We ran HSE06@PBE on Zn₂GeSiN₄ (space group Pc, no. 7) and found that its calculated band gap is 4.19 eV.
When BaAg₂ZrTe₄ (space group Cmm2, no. 35) (uniaxial [010] strain of +1%) is calculated with B3LYP, the calculated band gap is 2.42 eV.
We ran DFT (LDA) on YGaO₃ (space group C2/m, no. 12) and found that its calculated band gap is 3.08 eV.
When SnSi₁₁ (space group P3m1, no. 156) is calculated with DFT-PBE, the calculated band gap is 0.00 eV.
We ran PBE0 on HfSnSSe₃ (space group P3m1, no. 156) (biaxially strained by -2% in the (0001) plane) and found that its calculated band gap is 1.54 eV.
When LaYAl₂O₆ (space group P4/mmm, no. 123) (uniaxial [001] strain of +1.6%) is calculated with PBE0@PBE, the calculated band gap is 5.40 eV.
Experiment gives ThPb3 (Pm-3m) a band gap of 0 eV (AuCu3 type, a metal, no gap). We ran DFT-PBEsol on ThPb₃ (space group Pm-3m, no. 221) and found that its calculated band gap is 0.00 eV.
In the lab, GeS (orthorhombic layered alpha-GeS, Pnma) shows a band gap of 1.69 eV (0 K, optical absorption). When GeS (space group R3m, no. 160) is calculated with rev-vdW-DF2, the calculated band gap is 0.45 eV.
We ran HSE06@PBE on ordered Ge₀.₅Si₀.₅O₂ (space group P6₃, no. 173) (biaxially strained by -3% in the (0001) plane) and found that its calculated band gap is 6.17 eV.
In the lab, GaP0.25As0.75 (alloy, F-43m) shows a band gap of 1.72 eV (film, photoluminescence). When ordered GaP₀.₂₅As₀.₇₅ (space group R3m, no. 160) (biaxially strained by +1% in the (0001) plane) is calculated with PBEsol+D3(BJ), the calculated band gap is 0.25 eV.
When MoW2NbC4 (space group Pmm2) (on the lattice of CrW2NbC4) is calculated with SCAN, the calculated band gap is 0.00 eV.
We ran GW (G₀W₀@PBE) on La₂ScAlO₆ (space group P4/mmm, no. 123) (pressurized to 10 GPa) and found that its calculated band gap is 4.12 eV.
When a sheet of PtPdSe2S2 is calculated with DFT-HSE06, the calculated band gap is 2.03 eV.
Experimentally, Cs2TeCl6 (Fm-3m) has an optical gap of 3.15 eV (powder, 300 K, UV-vis absorption). We ran HSE06@PBE on vacancy-ordered double perovskite Cs2TeCl6 (space group Fm-3m) and found that its calculated band gap is 3.42 eV.
We ran HSE06@PBE on CdZnGa₄O₈ (space group C2/m, no. 12) (biaxially strained by -1% in the (001) plane) and found that its calculated band gap is 2.38 eV.
We ran DFT-r2SCAN on HfNbSe₄ (space group R-3m, no. 166) (pressurized to 6 GPa) and found that its calculated band gap is 0.00 eV.
When a sheet of InGaTe2 is calculated with PBE+D3, the calculated band gap is 1.30 eV.
When Li2CdSnPb2 (space group R3m) is calculated with DFT-r2SCAN, the calculated band gap is 0.00 eV.
When MgGa₂S₂Se₂ (space group C2, no. 5) is calculated with HSE06@PBE, the calculated band gap is 3.24 eV.
Measurements on WSSe (P3m1) find an optical gap of 1.84 eV (film, 1 layer, photoluminescence band centre). When 2H-WSSe (biaxially strained by +1% in the (0001) plane) is calculated with rev-vdW-DF2, the calculated band gap is 0.87 eV.
As measured, unstrained WS2 (P63/mmc) has a band gap of 1.32 eV (indirect, bulk). When WS₂ (space group P6₃/mmc, no. 194) (ε = +3% along [11-20], all other strain components zero) is calculated with GW (G₀W₀@PBE), the calculated band gap is 1.34 eV.
We ran HSE06@PBE on ordered Cs₀.₆Na₀.₄Cl (space group P4/mmm, no. 123) and found that its calculated band gap is 5.60 eV.
When SnGeSi2O8 (space group Cmm2) (+2.4% uniaxial strain along [100]) is calculated with HSE06@PBE, the calculated band gap is 4.21 eV.
We ran DFT-PBE on TiW₂Ta₂ (space group Cm, no. 8) (ε = -3.6% along [001], all other strain components zero) and found that its calculated band gap is 0.00 eV.
When MgCdSSe (space group Pmm2) (+0.5% uniaxial strain along [010]) is calculated with DFT-PBEsol, the calculated band gap is 1.57 eV.
When ZrTiInN (space group P-6m2, no. 187) (-2.25% biaxial strain in (0001), no Poisson relaxation) is calculated with PW91, the calculated band gap is 0.00 eV.
We ran DFT-r2SCAN on CeNiSn (space group P6₃/mmc, no. 194) (pressurized to 0.5 GPa) (remark: doubtful: the gap is so narrow that the bands may be crossed or inverted) and found that its calculated band gap is 0.09 eV.
When CoAg₂Cu₅ (space group P3m1, no. 156) (uniaxial [1-100] strain of -2.25%) is calculated with DFT-r2SCAN, the calculated band gap is 0.00 eV.
When Ti3PtSi4 (space group Pm) (-1.6% biaxial strain in the (001) plane) is calculated with DFT (LDA), the calculated band gap is 0.00 eV.
When a sheet of YTe2I2 is calculated with BLYP, the calculated band gap is 1.07 eV.
When PdNi (space group C2/m) is calculated with rSCAN, the calculated band gap is 0.00 eV.
When Al2B2N3Sb (space group Amm2) is calculated with DFT-PBE, the calculated band gap is 0.00 eV.